Calculated properties

tetragonal Fe₂Ni₉Pb [P4/mmm] / DFT (r2SCAN) / transverse elastic wave velocity in the polycrystal: 2.939 km s⁻¹ / elastic Debye temperature θD: 430.4 K
Fe3Ni5 [R-3m] / PBEsol+DMFT / largest screened d-shell local moment in the paramagnetic phase: 1.909 Bohr magnetons / largest instantaneous d-electron local moment: 2.422 Bohr magnetons
tetragonal HfCr₃N₂ [P4mm] / PET-OMat-S (machine-learned potential) / bulk modulus B: 215 GPa
triclinic ZnTl₃AsSe₄ [P1] / hybrid DFT (HSE06) / theoretical minimum direct band gap: 0.746 eV
rhombohedral Al₃B₂N₃As₂ [R3m] / hybrid DFT (HSE06) (remark: doubtful: it includes the strain energy of another functional's geometry) / E_f: -0.5 eV per atom
monoclinic C₁₄H₈O₂ [P2₁/c] / rVV10 / effective mass of electrons: 2.79 m0
rhombohedral SnBi₂PbO₆ [R3], with the lattice vectors of FeBi₂PbO₆ / DFT-PBEsol / effective mass of electrons: 0.78 m0
cubic Ag₁₂In₃Bi [Im3̄m], -1.2% axial strain in the [001] direction / PET-OMAD-S (machine-learned potential) / strain energy per atom: 0.288 meV per atom / stress along the uniaxial loading direction (positive for tension): -0.394 GPa
orthorhombic C₂F₃N [Cmc2₁], pressurized to 3 GPa / r2SCAN+D4 (remark: doubtful) / directionally averaged hole effective mass (harmonic mean): 8.858 m0
monoclinic CuAuBi₂Te₆ [Cm], [001] axis strained by +2.4%, remaining dimensions unchanged / hybrid DFT (HSE06) / theoretical band gap Eg: 0.5 eV
bismuth iridate pyrochlore, +1.5% equibiaxial strain in (111) / LAK / volume per atom: 13 Å³ per atom
trigonal ScGe₂SbTe₅ [P3m1], pressurized to 2 GPa / GW (G0W0@HSE06) (remark: doubtful) / theoretical band gap Eg: 0.5 eV
triclinic C₁₄H₁₄N₄O₄ [P1̄], +4.5% equibiaxial strain in (100) / DFT (r2SCAN) (remark: doubtful) / effective mass of electrons: 7.32 m0
trigonal B₄NP₂As [P3m1], pressurized to 5 GPa / DFT (r2SCAN) / volume per atom: 11 Å³ per atom
monoclinic In₈AlGaAs₁₀ [Cm], +1% axial strain in the [010] direction / DFT (r2SCAN) / d_max from As to its first coordination shell: 2.657 Å / mean lateral strain ε_lat: -0.270 %
monoclinic HfZrTiN₃ [Cm] / LAK (remark: doubtful: it includes the strain energy of another functional's geometry) / energy relative to the P2/m ordering: -7.642 meV per atom
tetragonal Mn₂FeSn [P4/mmm], with the lattice vectors of Mn₂FeGe / DFT-PBEsol / mean distance to the closest neighbouring atom: 2.534 Å / ⟨dNN⟩ (Sn site, 12-fold coordination): 2.544 Å
monoclinic InGaAl₃Sb₅ [Cm] / PET-OMat-S+D3(BJ) (machine-learned potential) / Voigt–Reuss–Hill shear modulus: 25.51 GPa / Young's modulus E in the Hill approximation: 65.48 GPa / νH: 0.283 / Vickers hardness predicted by an empirical model: 3.852 GPa / vL (polycrystal): 4.186 km s⁻¹ / transverse elastic wave velocity in the polycrystal: 2.301 km s⁻¹
orthorhombic stannous oxide (SnO) [Cmce], pressurized to 4 GPa / rev-vdW-DF2 / effective mass of electrons: 0.23 m0
trigonal Co₃CuAl₄ [P3m1], with the lattice vectors of Co₃CuIn₄ / r2SCAN+rVV10 (remark: doubtful: a control may not isolate what it is meant to, or may not be quite as described) / density of electronic states g(E) within roughly 0.2 eV on either side of the Fermi level: 0.543 states/eV per atom / spin polarization near EF: -45.92 % / maximum site-projected spin moment: 1.945 Bohr magnetons
trigonal HfPt₂Se₅Te [P3m1] / rVV10 / volume per atom: 24 Å³ per atom
rhombohedral Ca₄Ni₄Si₃Ge [R3], +4.5% equibiaxial strain in (0001) / DFT-PBEsol / volume per atom: 20 Å³ per atom
tetragonal Rh₄CoAl₅ [P4/mmm] / DFT (r2SCAN) / volume per atom: 13 Å³ per atom
Mg3Cu3Sb4 [P-43m] / PET-OMat-S (machine-learned potential) / vL (polycrystal): 3.476 km s⁻¹ / transverse elastic wave velocity in the polycrystal: 1.224 km s⁻¹ / elastic Debye temperature θD: 142.1 K
orthorhombic La₂BiTe [Cmme], biaxially strained by +1.5% in the (001) plane, cell otherwise fixed / hybrid DFT (HSE06) / density of electronic states g(E) within roughly 0.4 eV on either side of the Fermi level: 0.413 states/eV per atom / strain energy per atom: 6.142 meV per atom / avg. in-plane stress (+ = tension): 1.801 GPa
TiGe3S4Se4 [P3m1], at 1 GPa / rev-vdW-DF2 / volume per atom: 21 Å³ per atom
Si3Ge5 [P-43m] / DFT-PBEsol (remark: without LO-TO splitting) / highest optical phonon frequency at Γ: 402 cm-1
tetragonal CrTaF₆ [P4/mmm], ordered, space group P4/mmm, 33% unlike pairs / mTASK / maximum site-projected spin moment: 3.570 Bohr magnetons
rhombohedral C₆H₁₈Cr₂N₁₂ [R3̄], -0.8% axial strain in the [11̄00] direction / hybrid DFT (HSE06) (remark: doubtful) / directionally averaged hole effective mass (harmonic mean): 6.041 m0
rhombohedral VIn₂AlO₆ [R3] / CHGNet 0.3.0 (machine-learned potential) / elastic stiffness coefficient c44: 51.07 GPa / νH: 0.340 / vL (polycrystal): 6.093 km s⁻¹ / transverse elastic wave velocity in the polycrystal: 2.998 km s⁻¹ / elastic Debye temperature θD: 448.2 K
triclinic C₁₂H₁₂Br₂Cl₂CuN₂ [P1̄] / r2SCAN+D4 / net spin moment: 0.0 μ_B/atom
triclinic C₂₀H₁₀N₂ [P1̄], pressurized to 4 GPa / PET-OMat-S+D3(BJ) (machine-learned potential) / volume per atom: 8 Å³ per atom [observed: C20H10N2 (P-1) at ambient pressure: volume 10.24 Å³/atom (100 K, diffraction)]